First-principles data

YScAuGa (space group F-43m); GGA-PBEsol; a: 6.914 Å; ρ: 8.051 g/cc; ⟨dNN⟩: 2.994 Å
ordered InP0.5As0.5 (space group Pmn2_1); PET-OMAD-S (machine-learned potential); lowest q = 0 optical phonon frequency ν_opt (minus sign if imaginary): 48.15 cm⁻¹
Fe2CoNi (space group P4/mmm); GGA-PBEsol; volume per atom: 11.0 Å³ per atom
HgCd5Se2Te4 (space group P3m1); GGA-PBEsol; formation enthalpy: -0.37 eV/atom
ordered RuGe0.25Si0.75 (space group R3), +1.5% biaxial strain in the (0001) plane; GGA-PBEsol; volume per atom: 13.5 Å³ per atom
SrHfSb2Se2 (space group P4mm); r2SCAN meta-GGA; volume per atom: 25.8 Å³ per atom
Fe2CoPd (space group P4/mmm); GGA-PBE; magnetization M: 1.89 μ_B/atom
SnGe2O6 (space group C222), on the lattice of Ti2SnO6; PBEsol0; calculated minimum direct band gap: 3.832 eV
CsCaI2Br (space group Pmmm), -2% biaxial strain in the (001) plane; RPBE; strain-induced change in total energy: 3.638 meV/atom; avg. in-plane stress (+ = tension): -0.612 GPa
WSi2 (space group Fm-3m); LAK; density of states N(E) averaged over approximately EF ± 0.2 eV: 0.688 states/eV per atom
WSSe, 2D form; GFN1-xTB (tight binding); harmonic mean of the directional hole effective masses: 0.729 m_0
BiTaO4 (space group Cmmm); HSE06@PBE; calculated minimum direct band gap: 3.198 eV [experiment: BiTaO4 (P-1): band gap = 2.77 eV (powder, UV-visible diffuse reflectance)]
YAlO3 (space group P6_3/mmc), on the lattice of InAlO3; GGA-PBEsol; static k value: 12.4 [experiment: unstrained YAlO3 (Pnma): static permittivity = 16 (298 K)]
Tm4Mn2FeC6 (space group C2/m); GGA-PBE; volume per atom: 13.9 Å³ per atom
TaSbS5 (space group I4mm); GGA-PBEsol; ρ: 3.332 g/cc; ⟨dNN⟩: 2.352 Å; a: 6.060 Å; lattice constant c: 12.57 Å; mean distance between the sulfur site and the 2 closest atoms: 2.571 Å
WS2 (space group P63/mmc), on the lattice of WSe2; r²SCAN+rVV10; calculated minimum direct band gap: 1.446 eV [experiment: WS2 (P63/mmc): smallest direct gap = 1.97 eV (roughly, as the A exciton's energy, at an unstated temperature, by spectroscopic ellipsometry, on exfoliated multilayer flakes)]
orthorhombic Ca3Mn2O7 (space group Cmc2_1), +3% uniaxial strain along [001], other dimensions held; GGA-PBEsol (remark: doubtful); harmonic mean of the directional hole effective masses: 4.737 m_0
LaAs (space group P6_3/mmc), started as NiAs type; SevenNet-0 (machine-learned potential); arithmetic mean of the Voigt and Reuss shear moduli: 25.35 GPa; E_Hill: 66.46 GPa; relative energy (rocksalt phase = 0): 120.0 meV/atom
NaH2As3O9 (space group P-1), +0.5% biaxial strain in the (001) plane; GGA-PBEsol; strain-induced change in total energy: 0.089 meV/atom; avg. in-plane stress (+ = tension): 0.471 GPa
Ga2BAs3 (space group P3m1), +2% biaxial strain in the (0001) plane; GGA-PBEsol; strain-induced change in total energy: 8.435 meV/atom; avg. in-plane stress (+ = tension): 3.306 GPa
Li3Co2TaO6 (space group C2/m); mBJ; largest local magnetic moment (spin contribution): 2.658 μB
Na4MnSiF12 (space group R-3m); GGA-PBEsol; volume per atom: 12.2 Å³ per atom
Na3TaNb2O9 (space group Amm2); DFT-LDA (remark: doubtful); harmonic mean of the directional hole effective masses: 1.552 m_0
Sc2GaN3 (space group I4/mmm); PET-OMAD-S (machine-learned potential); elastic stiffness constant C44: 163.9 GPa; Poisson's ratio (Hill): 0.207; isotropic aggregate VP: 8.764 km/s; polycrystalline transverse sound velocity: 5.325 km/s; θD^el: 795.9 K